Calculated properties

compound, space group, case, theory, remark, result, measured
orthorhombic SiO₂, Pna2₁, -, r2SCAN meta-GGA, without LO-TO splitting, maximum zone-center phonon frequency (no LO-TO splitting) 1207 cm^-1, SiO2 (P42/mnm): highest zone-centre phonon 966.2 cm⁻¹ (Raman)
trigonal NbTa₂Ti₃C₆, P-3m1, -, rSCAN, -, enthalpy of formation -0.95 eV atom⁻¹, -
rhombohedral BiLi₂NaBr₆, R3, -, rSCAN, doubtful: it includes the strain energy of another functional's geometry, enthalpy of formation -1.49 eV atom⁻¹, -
cubic Sr₃PBr₃, Pm-3m, -, PET-MAD-S 1.6 (machine-learned potential), -, lowest optical-branch frequency at the BZ center (negative for an imaginary mode) 24.59 cm^-1, -
orthorhombic CoIrRuNb, Pmmm, -, DFT (PBEsol), without LO-TO splitting, maximum zone-center phonon frequency (no LO-TO splitting) 212 cm^-1, -
tetragonal ScY₃Mg₂, P4/mmm, -1.5% uniaxial strain along [100], HSE06 hybrid DFT, -, theoretical bandgap 0.00 eV, -
trigonal Zr₃SSe₅, P3m1, "+2% biaxial strain in the (0001) plane, other dimensions held", PET-OMat-S+D3(BJ) (machine-learned potential), -, E_strained − E_unstrained 7.860 meV per atom; average in-plane stress (tensile positive) 2.516 GPa, -
hexagonal Ag₅Hf, P-62m, -, HSE06 hybrid DFT, -, mean density of states in a window of roughly ±0.2 eV centred on EF 0.539 states/eV per atom, -
hexagonal Zn₂Mg₃Ca₃, P-62m, -, PET-OMAD-S (machine-learned potential), -, lowest optical-branch frequency at the BZ center (negative for an imaginary mode) 78.48 cm^-1, -
Z phase (CrNbN), -, +4.5% shear strain between [100] and [001], r2SCAN meta-GGA, -, average nearest-neighbor distance ⟨dNN⟩ 2.072 Å; minimum first-shell distance around Cr 2.036 Å; longest Cr bond length in the first coordination shell 2.036 Å, -
hexagonal KICl₂, P6₃/mmc, -, r2SCAN+D3(BJ)-ATM, without LO-TO splitting, maximum zone-center phonon frequency (no LO-TO splitting) 284 cm^-1, -
rhombohedral RhNb₄, R-3m, -, MACE-MPA-0 (machine-learned potential), -, isotropic shear modulus μ (Hill approximation) 64.90 GPa; E_VRH 178.1 GPa; C11 311.4 GPa; C12 194.1 GPa; C13 190.9 GPa; C33 310.2 GPa, -
orthorhombic GaInGe₂O₇, Imma, -, r2SCAN+D3(BJ), -, enthalpy of formation -1.83 eV atom⁻¹, -
monoclinic Hg₃CdSSeTe₂, Cm, -, HSE06 hybrid DFT, -, theoretical bandgap 0.30 eV, -
orthorhombic CCl₂F₂, Fdd2, at 6 GPa, r2SCAN+D3(BJ)-ATM, -, V/N 14.9 A^3/atom, -
tetragonal Pd₃ZrSc₂, P4/mmm, -, DFT (PBEsol), -, "orientationally averaged unscreened plasma frequency 5.649 eV; intraband plasma frequency ωp (E ∥ ab) 6.016 eV; c-axis unscreened plasma energy 4.831 eV; ρ × λ (directional average) 8.046 10⁻¹⁶ Ω m²; basal-plane resistivity scaling figure of merit (ρ0λ) 7.200 10⁻¹⁶ Ω m²; bulk resistivity × MFP, c direction 10.52 10⁻¹⁶ Ω m²", -
BaGaInS4, P4/nbm, -, SevenNet-0 (machine-learned potential), -, incompressibility 27 GPa, -
Zr2RuHg, P4/mmm, -, PBEsol+DMFT, -, highest long-lived on-site d-electron moment in the paramagnetic (PM) phase 0.073 μ_B; largest unscreened (instantaneous) d-shell local moment 1.479 μ_B; effective mass enhancement 1.024, -
trigonal PtHf₃Se₈, P-3m1, -0.8% biaxial strain in the (0001) plane, r2SCAN+D3(BJ), -, E_strained − E_unstrained 1.557 meV per atom; average in-plane stress (tensile positive) -1.294 GPa, -
orthorhombic BiIn₆Ba₂Sb, Amm2, -, PET-OMat-S (machine-learned potential), -, V/N 34.2 A^3/atom, -
HfTiNiSi3, Amm2, -, HSE12s, -, V/N 14.8 A^3/atom, -
KLu2TaO6, C2/m, -, r2SCAN meta-GGA, -, enthalpy of formation -3.33 eV atom⁻¹, -
La2P, Pnnm, -, PET-OMat-S (machine-learned potential), -, lowest optical-branch frequency at the BZ center (negative for an imaginary mode) 63.11 cm^-1, -
cubic V₄MoSc, F-43m, -, HISS, -, theoretical bandgap 0.00 eV, -
monoclinic VLiF₆, C2/m, +1.2% uniaxial strain along [001], r2SCAN+D3(BJ), -, E_strained − E_unstrained 0.178 meV per atom; σ_uniaxial (tensile > 0) 0.405 GPa, -
rhombohedral IrCsS₂, R3m, -, r2SCAN+D3(BJ)-ATM, -, conduction-band effective mass 0.50 m_e, -
tetragonal Cu₂Ag₄Sc₂B, I4/mmm, -, DFT-LDA, -, mean density of states in a window of roughly ±0.2 eV centred on EF 0.756 states/eV per atom, -
tetragonal Al₆Ag₂Fe₃Mn, I4mm, -, DFT (PBEsol), -, V/N 13.1 A^3/atom, -
monoclinic Al₂InScN₄, C2/m, -1% biaxial strain in the (001) plane, TPSSh, -, theoretical bandgap 2.75 eV, -
AgIn2BiS2, I-4m2, -, MACE-MPA-0 (machine-learned potential), -, lowest optical-branch frequency at the BZ center (negative for an imaginary mode) 34.51 cm^-1, -
Ta3HfC4, Pmmm, -, DFT (PBEsol), -, incompressibility 320 GPa, -
Bi2O2Se, I4/mmm, -, DFT-LDA, without LO-TO splitting, maximum zone-center phonon frequency (no LO-TO splitting) 444 cm^-1, -